DFT results

SevenNet-0 (machine-learned potential) gives InAlPSb (R3m, no. 160) (at the lattice parameters of InAlAsSb) a wavenumber of the lowest-lying optical phonon at the Brillouin zone centre (negative if imaginary) of 61.79 cm-1.

PBEsol gives InBSb2 (P3m1, no. 156) a bulk modulus B of 57 GPa.

PBE predicts that Mn3PtNi8 (C2/m, no. 12) (remark: doubtful: it includes the strain energy of another functional's geometry) has a ΔHf of -0.13 eV atom⁻¹.

PBE predicts that Ga4PN3 (P-43m, no. 215) (under 10 GPa) has an average volume per atom of 13.0 Å^3/atom.

r²SCAN gives Mg4Co6O13 (Fmm2, no. 42) a net magnetization of 0.00 μB/atom.

PBE gives Zr9Re4Ni (P6_3/mmc, no. 194) a ΔHf of -0.29 eV atom⁻¹.

PBE+D3(BJ) predicts that V2TaMoS8 (P-6m2, no. 187) ((0001) biaxial strain, ε = +0.75%) has a strain perpendicular to the (0001) plane of -0.297 %.

PBE gives α-calcium an average volume per atom of 42.1 Å^3/atom. Measurements on Ca (Fm-3m) find a volume of 43.34 Å³/atom (diffraction).

rev-vdW-DF2 predicts that Bi2CoNiO6 (P4mm) (+2% uniaxial strain along [001], other dimensions held) has a D(E) averaged from about 0.2 eV below to about 0.2 eV above EF of 0.471 states/eV per atom, a spin polarisation in the vicinity of the Fermi level of -41.85 %, a largest atomic spin magnetic moment of 0.760 Bohr magnetons, an energy difference ΔE with respect to the unstrained lattice of 1.350 meV/atom and an applied uniaxial stress (σ > 0 for tension) of 2.182 GPa.

PBEsol gives ZrNF (P-43m) a volumetric mass density of 5.894 g/cm^3, a ⟨dNN⟩ of 2.173 Å and an a-axis lattice constant of 5.193 Å.

MACE-MPA-0 (machine-learned potential) gives E-phase TiNiSi (-1.5% [010] uniaxial strain) an average volume per atom of 13.2 Å^3/atom. As measured, unstrained TiNiSi (Pnma) has a volume of 13.19 Å³/atom (diffraction).

PET-OMat-S (machine-learned potential) predicts that Pb5STe4 (I4/mmm, no. 139) ((001) biaxial strain, ε = +0.75%) has an average volume per atom of 34.3 Å^3/atom.

PET-OMat-S (machine-learned potential) predicts that hexagonal close-packed iridium (under 15 GPa) (remark: without LO-TO splitting) has an ω_max(Γ) of 217 cm-1.

r²SCAN gives Pb3ZrTi2O9 (Pmm2, no. 25) ((001) biaxial strain, ε = +1%) (remark: doubtful) an orientationally averaged effective hole mass (harmonic average) of 0.558 m0.

PBE0 gives cubic perovskite barium zirconate ((001) biaxial strain, ε = +1.5%) a calculated bandgap energy of 5.28 eV. As measured, unstrained BaZrO3 (cubic perovskite, Pm-3m) has a band gap of 5.3 eV.

MACE-MPA-0 (machine-learned potential) predicts that NaMoS3 (Pm-3m, no. 221) (under 1.5 GPa) (remark: without LO-TO splitting) has an ω_max(Γ) of 347 cm-1.

PBEsol predicts that cubic strontium titanate (+1.5% (111) biaxial strain, out-of-plane dimension fixed) (remark: without LO-TO splitting) has an ω_max(Γ) of 507 cm-1. When unstrained SrTiO3 (cubic perovskite, Pm-3m) is measured, the highest zone-centre phonon is 546.1 cm⁻¹ (single crystal, 300 K, FTIR reflectivity).

PBE predicts that zinc silicon nitride (R3m, no. 160) (+1.6% (0001) biaxial strain, out-of-plane dimension fixed) (remark: without LO-TO splitting) has an ω_max(Γ) of 962 cm-1.

PBEsol predicts that an isolated sheet of ScSb3Se2Te4 (remark: doubtful) has an electron affinity (EA) of 4.14 eV.

PBE gives NiFe (P4/nmm, no. 129) (starting from the P4/nmm structure) an average volume per atom of 11.3 Å^3/atom. Measurements on NiFe (P4/mmm) find a volume of 11.49 Å³/atom (diffraction).

r²SCAN gives face-centered cubic platinum a single-crystal elastic constant C44 of 60.62 GPa, a polycrystalline Poisson's ratio ν (Hill average) of 0.409, a longitudinal sound velocity vl (polycrystalline) of 4.042 km s⁻¹, a S-wave velocity of the polycrystalline material of 1.589 km s⁻¹ and a θD^el of 215.8 K. In the lab, it shows a C44 of 76 GPa (fcc), a Poisson's ratio of 0.39, a longitudinal speed of sound of 3.96 km/s (polycrystal, 293 K), a transverse speed of sound of 1.76 km/s (polycrystal) and a Debye temperature of 240 K (compiled low-temperature limit).

MS2 predicts that a sheet of SnSSe (remark: doubtful) has an ionization energy of 6.28 eV.

PBEsol predicts that WC-type vanadium carbide (remark: without LO-TO splitting) has an ω_max(Γ) of 546 cm-1.

optB88-vdW gives SnPtS2Se2 (P2/m, no. 10) a wavenumber of the lowest-lying optical phonon at the Brillouin zone centre (negative if imaginary) of 92.35 cm-1.

r²SCAN gives W3Ta5 (P2/m) an a-axis lattice constant of 5.412 Å, a b lattice parameter of 4.576 Å, a c lattice constant of 5.639 Å, a volumetric mass density of 17.58 g/cm^3, a ⟨dNN⟩ of 2.759 Å and a conventional-cell β of 100.0 deg.

LDA predicts that V3B4 (Immm, no. 71) ((010) biaxial strain, ε = -1%) has a D(E) averaged from about 0.2 eV below to about 0.2 eV above EF of 0.412 states/eV per atom.

LDA predicts that CoPtNi2Si4 (Pm, no. 6) has an average volume per atom of 12.3 Å^3/atom.

LDA predicts that an isolated sheet of BiInSTe2 (remark: doubtful) has an ionization energy of 5.60 eV.

PBE+D3(BJ) predicts that Ga2TeSe (P-6m2, no. 187) (under 4 GPa) has a wavenumber of the lowest-lying optical phonon at the Brillouin zone centre (negative if imaginary) of 32.99 cm-1.

PBE gives an isolated sheet of Mo2Se2TeS (+3% in-plane biaxial strain) (remark: without LO-TO splitting) an ω_max(Γ) of 322 cm-1.

rigid-ion Morse (force field) predicts that MgZn5O6 (R3, no. 146) ((10-10) biaxial strain, ε = -3%) has an average volume per atom of 11.5 Å^3/atom.

r²SCAN gives cadmium ferrite (I4_1/amd, no. 141) (+1.5% [110]/[001] shear strain) a calculated bandgap energy of 1.01 eV. Experimentally, unstrained CdFe2O4 (Fd-3m) has a band gap of 2.3 eV.